formula, symmetry, case, functional, remark, result, expt.
V₄InGaC₂, "P6̄m2, no. 187", "(112̄0) face, 4.4 Å film", HSEsol, doubtful, electronic density of states near the Fermi level (within about 0.2 eV) 0.274 states/eV per atom, -
Mg₃Rh₂Zn₄, "C2/m, no. 12", -, DFT-r2SCAN, -, electronic density of states near the Fermi level (within about 0.2 eV) 0.320 states/eV per atom, -
MgYSc₂Zn₄, "R3̄m, no. 166", "(101̄0) face, 5.4 Å film", DFT-PBEsol, -, electronic density of states near the Fermi level (within about 0.2 eV) 0.870 states/eV per atom, -
Ba₃Pt₇Ga₂, "C2/m, no. 12", "(100) face, 13.8 Å film", DFT-PBEsol, -, electronic density of states near the Fermi level (within about 0.2 eV) 0.446 states/eV per atom, -
Sc₂NiAs, "Amm2, no. 38", "(010) face, 7.3 Å film", DFT-PBEsol, -, electronic density of states near the Fermi level (within about 0.2 eV) 0.800 states/eV per atom, -
Ni₃Cu₂Ga, "Cmmm, no. 65", "(100) face, 11.0 Å film", DFT-HSE06, -, electronic density of states near the Fermi level (within about 0.2 eV) 0.291 states/eV per atom, -
Sc₃Ru₂Co, -, "slab cut parallel to the (110) plane, about 9 Å thick ({110} on the underlying cubic axes), with Mg for the outermost Co", DFT-PBEsol, -, electronic density of states near the Fermi level (within about 0.2 eV) 0.832 states/eV per atom, -
HfZr2Ag, -, "(110) film, about 9 Å thick", HISS, -, electronic density of states near the Fermi level (within about 0.2 eV) 0.839 states/eV per atom, -
WCr, "P4/nmm, no. 129", "(001) face, 6.0 Å film", DFT (LDA), -, electronic density of states near the Fermi level (within about 0.2 eV) 1.345 states/eV per atom, -
LuMn2Ge2, I4/mmm, -, DFT-HSE06, -, electronic density of states near the Fermi level (within about 0.2 eV) 0.323 states/eV per atom; spin polarisation in the vicinity of the Fermi level -22.84 %; max. atomic spin moment ms 3.635 μ_B, "ordered moment 2.32 μB (polycrystal, for Mn, 2 K, neutron powder diffraction)"
Pd₂CuIn, "P3m1, no. 156", "(112̄0) face, 7.3 Å film", DFT-r2SCAN, -, electronic density of states near the Fermi level (within about 0.2 eV) 0.534 states/eV per atom, -
barium iridate, "P6₃mc, no. 186", -, mBEEF, -, electronic density of states near the Fermi level (within about 0.2 eV) 0.500 states/eV per atom, -
Hf₂RuSi₂, "C2/m, no. 12", "(010) face, 6.0 Å film", DFT-PBEsol, -, electronic density of states near the Fermi level (within about 0.2 eV) 0.977 states/eV per atom, -
RhIn2, Fm-3m, "(111) surface, 10.9 Å film", DFT-r2SCAN, -, electronic density of states near the Fermi level (within about 0.2 eV) 0.544 states/eV per atom, -
Bi₂SbTe, "R3̄m, no. 166", -, DFT-HSE06, -, electronic density of states near the Fermi level (within about 0.2 eV) 0.585 states/eV per atom; mean Fermi velocity ⟨vF⟩ 10.90 10⁵ m/s, -
La₃AuZn₂, "P4/mmm, no. 123", -, rMS-RPBEl, -, electronic density of states near the Fermi level (within about 0.2 eV) 0.908 states/eV per atom, -
Co3Al2B2, Cmmm, "(100) surface, 5.8 Å film", DFT-r2SCAN, "doubtful: the cells may differ in a second way, such as a distortion that only some of them made, so their differences needn't come from the stated change", electronic density of states near the Fermi level (within about 0.2 eV) 0.507 states/eV per atom; spin polarisation in the vicinity of the Fermi level -3.98 %, -
SrAg₅In, -, "slab cut parallel to the (100) plane, about 7 Å thick, with Au for the outermost Ag", DFT-HSE06, -, electronic density of states near the Fermi level (within about 0.2 eV) 0.287 states/eV per atom, -
PdAu, -, "slab cut parallel to the (100) plane, about 9 Å thick ({0001} on the underlying hexagonal axes)", TM, -, electronic density of states near the Fermi level (within about 0.2 eV) 0.800 states/eV per atom, -
Sc₃GaO, "P6₃/mmc, no. 194", "(101̄0) face, 10.5 Å film", DFT-PBEsol, -, electronic density of states near the Fermi level (within about 0.2 eV) 1.042 states/eV per atom, -
Ti5ZnGa2, I4/mmm, -, HISS, -, electronic density of states near the Fermi level (within about 0.2 eV) 0.568 states/eV per atom, -
YAuCuSi₂, "I4̄m2, no. 119", -, HSEsol, -, electronic density of states near the Fermi level (within about 0.2 eV) 0.171 states/eV per atom, -
MgCu₄P₂, "P4₂/mnm, no. 136", "(001) face, 9.3 Å film", vdW-DF-C09, -, electronic density of states near the Fermi level (within about 0.2 eV) 0.163 states/eV per atom, -
SrAu2Sn2, P21/m, -, rMGGAC, doubtful, electronic density of states near the Fermi level (within about 0.2 eV) 0.448 states/eV per atom, -